First-principles data

[r2SCAN+rVV10] (1 1 4) PbCdI4 surface [#88]: surface energy = 0.2 J/m2
[GGA-PBEsol] BaSnS2 [#15]: density = 4.66 g/cm³, energy above competing phases = 34 meV/atom; vs experimental value: BaSnS2 (monoclinic, P21/c): density 4.6298 g/cm³ (X-ray density)
[r2SCANh] BaSi [P212121]: net moment = 0.0 μB/atom
[HSE06+D3] HgCdSO3F4 [#4]: net moment = 0.0 μB/atom
[HSE06] KGa3O5 [#19]: calculated band gap = 4.3 eV
[r2SCAN+rVV10] (1 0 1) CaY3Sb4S12 surface [#6]: surface energy = 0.5 J/m2
[r2SCAN+rVV10] La5Sb2Te2 [#139]: net moment = 0.0 μB/atom
[r²SCAN] Ta4Ge2C3 [P-3m1], (0001) surface: work function = 5.5 eV
[r²SCAN] (1 1 0) Ag2TaNbO6 surface [#12]: surface energy = 0.6 J/m2
[r2SCAN+rVV10] (1 1 0) Y4C5 surface [#55]: work function = 3.6 eV
[r²SCAN] MgAl2Ge2 [#164]: volume = 20 Å³/atom
[r²SCAN] Cu6InGe [P4/mmm]: bulk modulus = 136 GPa
[r²SCAN] KBa12Sr3Ir8Ta8O48 [#216]: net moment = 0.0 μB/atom
[r2SCAN+U] MnWO4 [Cmcm]: volume = 14 Å³/atom; vs experimental value: MnWO4 (P2/c): volume 11.53 Å³/atom (diffraction)
[GGA-PBEsol] Y3AuO6 [Cmmm], (021) surface: ionization energy = 5.4 eV
[r²SCAN] La3AlO6 [#36]: density = 5.76 g/cm³, energy above competing phases = 23 meV/atom, cohesive energy = 6.87 eV/atom